monoclinic MoP2 (molybdenum diphosphide) (C2/m) / r2SCAN meta-GGA / maximum phonon frequency ω_max at the Gamma point (no NAC): 467 cm⁻¹ / minimum optical vibrational frequency: 188 cm⁻¹ / root-mean-square vibrational frequency: 290 cm⁻¹
cubic Ca-Mg-Al compound CaMgAl4 (F-43m) / r2SCAN meta-GGA / α_sol (flat surface): 25 % / quasi-static Q_LSPR (−ε1/ε2) at 633 nm: 0.36 / R(633 nm): 64 % / visible light transmission (VLT) at 10 nm film thickness: 15 % / reflectance difference between polarizations at 633 nm: 0 points / ratio of the second-largest to the largest principal plasma energy: 1
hexagonal Th-Cu-Sn compound ThCuSn (P-6m2) / DFT (PBEsol) / magnetic moment per atom: 0.00 μB/atom
orthorhombic Sb2O3 (antimony(III) oxide) (Pccn) / r²SCAN+rVV10 / frequency of the softest optical mode at the Brillouin-zone center: 5 cm⁻¹ / highest optical phonon frequency for q → 0 including the nonanalytic term: 708 cm⁻¹
rhombohedral Ti3P2H2 (R-3m) / r2SCAN meta-GGA / density: 4.11 g/cm³ / energy above the lowest-energy combination of other phases: 53 meV per atom / atomisation energy per atom: 4.57 eV per atom / density of states at the Fermi level: 0.63 per eV per atom
tetragonal CdK2Cl2F2 (I4/mmm) / r2SCAN meta-GGA / calculated minimum vertical gap between the valence and conduction bands: 4.78 eV
orthorhombic PdAu2O4 (palladium gold oxide) (Cmmm), temperature: 300 / Boltzmann equation in PBEsol / mean κL at room temperature (BTE, PBEsol): 43.74 W/(m·K)
trigonal KAlMo2O8 (potassium aluminum molybdate) (P-3m1) / r2SCAN meta-GGA (remark: without LO-TO splitting) / highest-frequency Γ mode without LO–TO splitting: 1016 cm⁻¹; vs measured: highest zone-centre phonon 1003 cm⁻¹ (powder, 295 K, Raman spectroscopy)
triclinic SbAsO2F2 (P-1) / r²SCAN+D4 / average volume per atom: 15.5 Å3/atom
hexagonal Li-Zn-Ga compound LiZnGa (P6_3/mmc) / r2SCAN meta-GGA / density: 5.06 g/cm³ / atomisation energy per atom: 2.20 eV per atom / density of states at the Fermi level: 0.229 per eV per atom
monoclinic Cs2TeSeS (P2_1) / r²SCAN+rVV10 / density: 4.52 g/cm³ / energy above the lowest-energy combination of other phases: 3 meV per atom / atomisation energy per atom: 3.01 eV per atom
I-Cu2WS4 (I-42m) / r2SCAN meta-GGA / calculated band gap Eg: 0.00 eV; vs measured: optical gap 2.1 eV (roughly, at an unstated temperature, by diffuse reflectance, on a powder)
monoclinic Na2Sn2S3 (sodium tin sulfide) (C2/m) / derived from a calculation of effective masses (r²SCAN on HSE06+D3's structure, without spin-orbit coupling) / r2SCAN hole effective mass along the lightest in-plane direction: 0.56 m_0 / r2SCAN in-plane hole effective mass anisotropy ratio (max/min): 4.6
AgMgInCl6 (P312) / r²SCAN, averaged at 300 K / ⟨mh*⟩: 2.75 m_0
Mg2Hg (Pmma) / r2SCAN meta-GGA / average volume per atom: 21.0 Å3/atom; vs measured: Mg2Hg (Pnma): volume 21.05 Å³/atom (diffraction)
hexagonal Ca-Ag compound CaAg2 (P6_3/mmc) / r2SCAN meta-GGA / magnetic moment per atom: 0.00 μB/atom